Task: estimate the hybrid DFT (HSE06) result for cubic PbBr₂ (Fm3̄m).
Answer: theoretical minimum direct band gap 3.869 eV
In experiments on PbBr2 (Pnma), the band gap is 4.1 eV (8 K, two-photon excitation spectroscopy).

Q: What does r2SCAN+D3(BJ)-ATM give for trigonal SnSrF₆ (P312) (remark: without LO-TO splitting)?
A: The highest optical phonon frequency at Γ is 592 cm^-1.

Q: What does DFT (r2SCAN) give for monoclinic Ni₁₀PtFe (C2/m) (-0.8% uniaxial strain along [010])?
A: The d_max from Pt to its first coordination shell is 2.545 Å and the average lateral strain is 0.304 %.

Task: estimate the DFT (r2SCAN) result for monoclinic LiBaBSe₃ (C2/m) (at 6 GPa) (remark: without LO-TO splitting).
Answer: highest optical phonon frequency at Γ 762 cm^-1

Task: estimate the non-SCC DFTB (tight binding) result for 15R-SiC (R3m) (+1.6% biaxial strain in the (11-20) plane).
Answer: volume per atom 10.8 Å³ per atom
In the lab, unstrained SiC (P3m1) shows a volume of 10.34 Å³/atom (diffraction).

Task: estimate the MS-PBEl result for rhombohedral ordered CdSnSe₀.₅Te₁.₅ (R3m) (remark: doubtful: it includes the strain energy of another functional's geometry).
Answer: E_f -0.29 eV per atom

Task: estimate the hybrid DFT (HSE06) result for zircon-type VLuO₄ (+0.8% biaxial strain in the (001) plane).
Answer: theoretical band gap E_g 4.60 eV
When unstrained VLuO4 (I41/amd) is measured, the band gap is 3.8 eV (single crystal).

Task: estimate the rMGGAC result for tetragonal AlCu₂Ta (P4mm).
Answer: DOS near E_F (about ±0.2 eV) 0.372 states/eV per atom and average Fermi velocity 6.092 10⁵ m/s

Task: estimate the DFT (PBEsol) result for tetragonal PbTiO3 (P4mm) (+2% uniaxial strain along [100]) (remark: doubtful).
Answer: directionally averaged lattice thermal conductivity κ_L at 300 K 3.884 W/m-K, lattice thermal conductivity parallel to c (300 K) 2.488 W/m-K and κ_l,avg (300 K, no isotope scattering) 3.892 W/m-K
Measurements on unstrained PbTiO3 (P4mm) find a thermal conductivity of 2 W/(m K) (single crystal).

Q: What does DFT (PBEsol) give for monoclinic ordered Si₀.₅Ge₀.₅O₂ (C2/c)?
A: The static k value is 7.0.

Q: What does HSE12s give for MgCd2ZnSO3 (Pm) (+0.8% uniaxial strain along [010])?
A: The theoretical minimum direct band gap is 1.950 eV, the E(ε) − E(0) is 0.285 meV per atom and the σ (uniaxial, tension positive) is 0.731 GPa.

Q: What does AM05 give for tetragonal CoHfGe (P4/nmm) (remark: doubtful: it includes the strain energy of another functional's geometry)?
A: The E_f is -0.71 eV per atom.